Calculated properties

Compound	Space group	System	Functional	Result	experiment
Pt2P3N	P21, no. 4	-	DFT (LDA)	computed direct gap E_g,dir 0.746 eV	-
Cs2PtF4Cl2	I4/mmm, no. 139	-2% [001] uniaxial strain	DFT-HSE06	computed direct gap E_g,dir 3.531 eV	-
delafossite silver aluminum oxide	R-3m, no. 166	-	WC	computed direct gap E_g,dir 2.908 eV	-
cubic boron monoarsenide	-	at 12 GPa	HLE16	computed direct gap E_g,dir 3.553 eV	BAs (F-43m) at ambient pressure: smallest direct gap = 4.12 eV (298 K, ellipsometry)
zirconium orthosilicate	P63mc, no. 186	-	GW (G0W0 from HSE06)	computed direct gap E_g,dir 7.436 eV	-
K2TaSCl5	I4mm, no. 107	-	TPSS	computed direct gap E_g,dir 2.307 eV	-
aluminium nitride	Fm-3m, no. 225	+0.8% [111] uniaxial strain	PBE0	computed direct gap E_g,dir 7.872 eV	AlN (F-43m): smallest direct gap = 5.93 eV (film, spectroscopic ellipsometry)
CsCuSe	Cmcm, no. 63	+1.2% [100] uniaxial strain	optPBE-vdW	computed direct gap E_g,dir 1.630 eV	-
Mg2Zn3CdS2Se4	P1, no. 1	-	DD-RSH-CAM	computed direct gap E_g,dir 3.517 eV	-
InGaAl3P5	Imm2, no. 44	+1% equibiaxial strain in (001), other strain components zero	DFT-HSE06	computed direct gap E_g,dir 2.303 eV	-
Rb2NaAgTiSe4	C222, no. 21	at 8 GPa	r2SCAN50	computed direct gap E_g,dir 4.401 eV	-
Rb2ThPbSeS3	Pm, no. 6	-	DFT-PBEsol	computed direct gap E_g,dir 2.014 eV	-
Ba2Se3	I41md, no. 109	-	HISS+SOC	computed direct gap E_g,dir 1.998 eV	-
Ca2TeI2	R-3m, no. 166	using the Sr2TeI2 cell parameters	PBE0+SOC	computed direct gap E_g,dir 4.515 eV	-
1T-hafnium(IV) selenide	P-3m1, no. 164	-	DFT-HSE06	computed direct gap E_g,dir 2.245 eV	smallest direct gap = 2.02 eV (1T, reflectivity)
InAl2As3	Imm2, no. 44	at 4 GPa	DFT-HSE06	computed direct gap E_g,dir 2.097 eV	-
caesium lithium sulphate	F-43m, no. 216	using the CsLiSeO4 cell parameters	r2SCAN+D4	computed direct gap E_g,dir 5.636 eV	-
monoclinic AgCNS	-	+4.5% shear deformation between [010] and [100]	DFT-HSE06	computed direct gap E_g,dir 3.952 eV; strain energy 1.050 meV per atom; shear stress σ_s 0.414 GPa	-
LaLuV2O8	I-4m2, no. 119	+1% equibiaxial strain in (001), other strain components zero	DD-r2SCANH	computed direct gap E_g,dir 5.579 eV	-
Al3NP2	Imm2, no. 44	-	HSEsol	computed direct gap E_g,dir 0.995 eV	-
RbK3Se2	P-4m2, no. 115	-	DFT-HSE06	computed direct gap E_g,dir 2.918 eV	-
HfPbO4	Pmmm	-	r2SCAN0	computed direct gap E_g,dir 2.730 eV	-
HfSi3C4	R3m, no. 160	-	r2SCANh	computed direct gap E_g,dir 2.240 eV	-
Mg3ZnO4	C2/m, no. 12	at 6 GPa	DFT-HSE06	computed direct gap E_g,dir 5.916 eV	-
trirutile MgBi2O6	-	+1% equibiaxial strain in (001), other strain components zero	DFT-HSE06	computed direct gap E_g,dir 1.108 eV; strain energy 2.286 meV per atom; avg. in-plane stress (+ = tension) 2.853 GPa	unstrained MgBi2O6 (trirutile, P42/mnm): band gap = 1.61 eV
trimagnesium dinitride	R-3c, no. 167	-0.5% [0001] uniaxial strain	DD-PBE0	computed direct gap E_g,dir 2.411 eV	unstrained Mg3N2 (Ia-3): band gap = 2.8 eV
lithium tetraselenophosphate	Pmn21, no. 31	at 3 GPa	r2SCAN+D3(BJ)	computed direct gap E_g,dir 2.325 eV	-
thiophosphoryl trifluoride	Pmn21, no. 31	-	optPBE-vdW	computed direct gap E_g,dir 4.335 eV	-
barium nickel trioxide	P63mc, no. 186	-	HSEsol	computed direct gap E_g,dir 3.228 eV	-
hafnium zirconate	P-421m, no. 113	using the HfTiO4 cell parameters	DFT-HSE06	computed direct gap E_g,dir 5.709 eV	-
InAlP2	R3m	+1% biaxial strain in the (11-20) plane	GW (G0W0 from HSE06)	computed direct gap E_g,dir 2.312 eV	In0.5Al0.5P (zincblende random alloy, F-43m): smallest direct gap = 2.6 eV (film, low-temperature optical absorption)
Mg3BN3	P4/mmm	+3% biaxial strain in the (001) plane, other dimensions held	DFT-r2SCAN	computed direct gap E_g,dir 0.689 eV	-